DFT results

Compound	Symmetry	System	Theory	Remark	Result	experiment
FeSi₂	Cmce	Na at the Fe position (site 2 of 2), substitution level 1/16	hybrid DFT (HSE06)	-	calculated widest gap in the density of states around EF 0.285 eV; calculated electronic gap between occupied and empty levels 0.000 eV	undoped FeSi2 (beta (orthorhombic), Cmce): band gap = 0.81 eV (single crystal, 4 K, optical transmission)
Mg3Sn5O8	Pm	neutral Sn vacancy (site 5 of 5), 32-atom cell	HSE12	doubtful	calculated widest gap in the density of states around EF 0.784 eV	-
La₂NiTiO₆	R-3	-	DFT (PBEsol)	not the ground state	calculated widest gap in the density of states around EF 0.932 eV; calculated electronic gap between occupied and empty levels 0.932 eV	-
Mg₂Cd₃ZnTe₆	Cm	-	hybrid DFT (HSE06)	-	calculated widest gap in the density of states around EF 2.059 eV; calculated electronic gap between occupied and empty levels 2.059 eV	-
Ta2Sn3SSe9	P1	neutral Se vacancy (site 9 of 9), 30-atom cell	HSE06+D3(BJ)	-	calculated widest gap in the density of states around EF 0.608 eV; calculated electronic gap between occupied and empty levels 0.608 eV	-
NaSO₂Br	P2₁/m	-	DFT-LDA	-	calculated widest gap in the density of states around EF 1.697 eV; calculated electronic gap between occupied and empty levels 1.697 eV	-
Mn₂Ga₂S₅	P-3m1	neutral H interstitial, 36-atom host supercell	hybrid DFT (HSE06)	not the ground state	calculated widest gap in the density of states around EF 1.075 eV; calculated electronic gap between occupied and empty levels 0.000 eV; total magnetization of the cell 39 Bohr magnetons; highest spin moment of any atom 4.503 Bohr magnetons	undoped Mn2Ga2S5 (P-3m1): band gap = 1.58 eV (powder, diffuse reflectance)
chalcopyrite ZnSnP₂	-	Pb at the Sn position, substitution level 1/10	hybrid DFT (HSE06)	-	calculated widest gap in the density of states around EF 1.506 eV; calculated electronic gap between occupied and empty levels 1.506 eV	undoped ZnSnP2 (I-42d): band gap = 1.66 eV
In2AlAs3	P21	-	TASK	-	calculated widest gap in the density of states around EF 1.533 eV; calculated electronic gap between occupied and empty levels 1.533 eV	-
AgGa₃As₂Se₂	P-4m2	Al at the Ga position (next to 2 As and 2 Se), substitution level 1/12	DFT (r2SCAN)	-	calculated widest gap in the density of states around EF 0.500 eV; calculated electronic gap between occupied and empty levels 0.500 eV	-
Pb₃Sn₂S₄Se	I4mm	Sb at the Sn position (next to 2 S and 4 Se), substitution level 1/10	hybrid DFT (HSE06)	doubtful: the k-points may have missed a band edge, or a crossing of bands	calculated widest gap in the density of states around EF 0.328 eV	-
Sb₂SSeTe	-	neutral S vacancy (site 1 of 2) in a sheet, 20-atom host supercell	DFT (r2SCAN)	-	calculated widest gap in the density of states around EF 0.697 eV; calculated electronic gap between occupied and empty levels 0.158 eV	-
tetragonal ADA (H₆AsNO₄)	-	P at the N position, substitution level 1/4	r²SCAN+D3(BJ)-ATM	-	calculated widest gap in the density of states around EF 4.952 eV; calculated electronic gap between occupied and empty levels 4.952 eV	-
ordered CdSe₀.₈₇₅Te₀.₁₂₅	Pm	-	hybrid DFT (HSE06)	-	calculated widest gap in the density of states around EF 1.452 eV; calculated electronic gap between occupied and empty levels 1.452 eV	-
MgY₂O₄	Imma	-	PBE0	-	calculated widest gap in the density of states around EF 5.854 eV; calculated electronic gap between occupied and empty levels 5.854 eV	-
high-pressure clinoenstatite (MgSiO₃)	-	-	hybrid DFT (HSE06)	-	calculated widest gap in the density of states around EF 6.659 eV; calculated electronic gap between occupied and empty levels 6.659 eV	MgSiO3 (enstatite, Pbca): band gap = 8.8 eV (300 K, normal-incidence specular reflectance)